First-principles data

AlGaSe3 (space group R32, #155) was studied in MACE-MPA-0+D3(BJ) (machine-learned potential), where its elastic constant C44 equals 19.59 GPa, its Poisson's ratio (Hill average) equals 0.347, its longitudinal speed of sound in a polycrystal equals 4.555 km/s, its transverse speed of sound in a polycrystal equals 2.204 km/s and its elastic Debye temperature equals 268.4 K. TlYOSe (space group Pmm2, #25) (+1.6% isotropic strain within the (010) plane) was studied in PET-MAD-S 1.6 (machine-learned potential) (remark: doubtful: it relaxed to a cell whose proportions differ from the given one's by over 8%), where its energy relative to the unstrained cell equals 3.038 meV/atom and its mean in-plane stress, positive in tension equals 0.952 GPa. Within DFT (PBE), Ga2CaP2 (space group P6_3/mmc, #194) ((0001) in-plane biaxial strain of +2.4%, no out-of-plane cell relaxation) is found to have an energy relative to the unstrained cell of 11.34 meV/atom and a mean in-plane stress, positive in tension of 3.490 GPa. Within r2SCAN meta-GGA, antifluorite Rb2S (-2% isotropic strain within the (001) plane) is found to have a lowest optical phonon at the zone centre (negative if imaginary) of 81.14 cm⁻¹. IrCo3Si4 (space group R3, #146) was studied in SevenNet-l3i5 (machine-learned potential), where its volume equals 11.6 Å³/atom. Within HSE06@PBE, ordered Mg0.5Zn0.5Ga0.5Al1.5O4 (space group R3m, #160) (-0.8% isotropic strain within the (0001) plane) is found to have a calculated smallest direct gap of 5.865 eV. CdSnO3 (space group R32) (+1.5% biaxial strain in the (0001) plane) was studied in PBE+D3(BJ), where its energy relative to the unstrained cell equals 5.244 meV/atom and its mean in-plane stress, positive in tension equals 4.107 GPa. Within DFT (PBE), a freestanding sheet of ordered W0.5Mo0.5Se2 (isotropic in-plane strain of +2%) is found to have an electron affinity of 4.04 eV. CuIr2 (space group P4/mmm, #123) was studied in DFT (PBEsol), where its elastic constant C33 equals 212.7 GPa and its elastic constant C44 equals 160.0 GPa. Within r2SCAN meta-GGA, SrBiO3 (space group P21/c) (remark: doubtful) is found to have a hole mass (harmonic mean over directions) of 0.914 m_e. Within DFT (PBEsol), AlScO3 perovskite (-0.75% isotropic strain within the (010) plane) is found to have an energy relative to the unstrained cell of 1.517 meV/atom and a mean in-plane stress, positive in tension of -3.229 GPa. ZnSiN2 (space group P-6m2, #187) was studied in r2SCAN+rVV10, where its density of states within about 0.2 eV of the Fermi level equals 0.260 states/eV per atom and its mean Fermi velocity equals 5.216 10⁵ m/s. MoTiTe4 (space group P2_1/m, #11) (+1.5% isotropic strain within the (001) plane) was studied in DFT-LDA, where its density of states within about 0.4 eV of the Fermi level equals 0.468 states/eV per atom, its energy relative to the unstrained cell equals 4.793 meV/atom and its mean in-plane stress, positive in tension equals 2.054 GPa. Within r2SCAN meta-GGA, BC8 Si is found to have a volume of 18.3 Å³/atom. Experiment gives it a volume of 18.26 Å³/atom (diffraction). Within rigid-ion Morse (force field), TiSnSr2O6 (space group P4/mmm, #123) is found to have a volume of 12.8 Å³/atom. Within r2SCAN meta-GGA, Ag3Sn (space group P-6m2) (at 2.5 GPa) is found to have a density of states within about 0.2 eV of the Fermi level of 0.254 states/eV per atom and a mean Fermi velocity of 13.03 10⁵ m/s. In2NAs (space group Pmn2_1, #31) (+1.2% isotropic strain within the (001) plane) was studied in DFT (PBE), where its volume equals 22.0 Å³/atom. ordered Ba0.5Ca0.5HfO3 (space group P4/mmm, #123) was studied in MACE-MPA-0 (machine-learned potential), where its elastic constant C44 equals 66.03 GPa, its Poisson's ratio (Hill average) equals 0.275, its longitudinal speed of sound in a polycrystal equals 6.185 km/s, its transverse speed of sound in a polycrystal equals 3.444 km/s and its elastic Debye temperature equals 470.2 K. V6CN5 (space group P2/m) was studied in optB86b-vdW, where its calculated band gap equals 0.00 eV. Ti2HfPb3O9 (space group Cmmm, #65) was studied in DFT (PBEsol), where its mean electron effective mass equals 0.71 m_e. cubic perovskite ZrCaO3 (pressurized to 1.5 GPa) was studied in PET-OMat-S (machine-learned potential) (remark: without LO-TO splitting), where its highest zone-center phonon frequency equals 594 cm-1. ordered Ge0.5Si0.5O2 (space group P2_1, #4) (-3.6% isotropic strain within the (100) plane) was studied in HSE06 hybrid DFT, where its calculated band gap equals 5.78 eV. Within WC, NaCl-type TlI (-0.5% isotropic strain within the (001) plane) is found to have a calculated band gap of 2.09 eV. Experimentally, unstrained TlI (Cmcm) has a band gap of 2.79 eV. SnSi2Ge3 (space group I-4m2, #119) was studied in GFN1-xTB (tight binding), where its bulk modulus equals 73 GPa. ordered W0.5Mo0.5Al5 (space group P312, #149) (-0.5% strain applied along the [1-100] axis) was studied in DFT (PBE), where its mean transverse strain equals 0.101 %. Within PET-OMat-S+D3(BJ) (machine-learned potential), AlB2N2P (space group Cm) is found to have a formation energy of -0.49 eV/atom. Within PET-OMAD-S+D3(BJ) (machine-learned potential), GaIn5P2As4 (space group Cm, #8) is found to have a volume of 25.5 Å³/atom. A sheet of WSSe was studied in DFT (PBE), where its hole mass (harmonic mean over directions) equals 0.463 m_e. Ni2SeO (space group P4/mmm, #123) was studied in DFT (PBEsol) (remark: doubtful), where its net magnetic moment equals 0.14 μB/atom. Within AM05, NiCaGeH (space group P4/nmm, #129) is found to have a density of states within about 0.2 eV of the Fermi level of 0.358 states/eV per atom. Within DFT (PBEsol), GaAs (space group P6_3/mmc, #194) is found to have a bulk modulus of 80 GPa. As measured, GaAs (cubic, F-43m) has a bulk modulus of 75 GPa. ordered SnSe0.25Te0.75 (space group R-3m, #166) was studied in PBEsol0, where its calculated band gap equals 0.24 eV.